With SevenNet-l3i5 (machine-learned potential), we obtain for MgTaCu₄ (space group F4̄3m, No. 216) a softest optical mode frequency at q = 0 (negative if unstable) of 76.62 1/cm. With DFT (PBEsol), we obtain for PbGe₁₃ (space group I4̄m2, No. 119) an electronic DOS in a window of about ±0.4 eV centered on the Fermi energy of 0.094 states/eV per atom, an isotropic shear modulus μ (Hill approximation) of 37.02 GPa, an E_Hill of 92.48 GPa, a single-crystal elastic constant C11 of 111.3 GPa, a single-crystal elastic constant C12 of 33.04 GPa and a single-crystal elastic constant C13 of 41.63 GPa. Calculations on spinel CdIn₂O₄ (space group Fd3̄m, No. 227) (-1.2% biaxial strain in the (111) plane) with HSE06 hybrid DFT yield a computed minimum direct energy gap of 2.672 eV, an E_strained − E_unstrained of 3.223 meV atom⁻¹ and a mean in-plane stress (negative in compression) of -3.135 GPa. Calculations on SnGe6Si (space group P3m1) (at 0.5 GPa) with N12 yield a softest optical mode frequency at q = 0 (negative if unstable) of 43.63 1/cm. With PET-OMat-S (machine-learned potential), we obtain for LaPdCuZn (space group R3m) (-3.6% biaxial strain in the (11-20) plane) (remark: without LO-TO splitting) a highest Γ-point phonon frequency of 215 1/cm. With HSE06 hybrid DFT, we obtain for TiGaB (space group P6̄m2, No. 187) (+1% biaxial strain in the (0001) plane) an average volume per atom of 12.3 Å³/atom. With B1WC, we obtain for Cd₄ZnSe₅ (space group I4̄m2, No. 119) a computed band gap of 1.46 eV. Calculations on Ni2AgZn (space group Fm-3m) (at 16 GPa) with WC yield an average volume per atom of 11.7 Å³/atom. When WO3 (P4/ncc) is measured, the volume is 13.74 Å³/atom (diffraction). With HSE06 hybrid DFT, we obtain for tetragonal WO₃ (space group P4/ncc, No. 130) an average volume per atom of 13.7 Å³/atom. With HSE06 hybrid DFT, we obtain for InScB2As4 (space group I-42m) (remark: doubtful) a directionally averaged hole effective mass (harmonic mean) of 0.617 m0. With SevenNet-0 (machine-learned potential), we obtain for Na₂POF₅ (space group Imm2, No. 44) (remark: without LO-TO splitting) a highest Γ-point phonon frequency of 1069 1/cm. Calculations on Hf₂NbSn (space group P4/mmm, No. 123) with DFT (PBEsol) yield a bulk modulus B_0 of 128 GPa.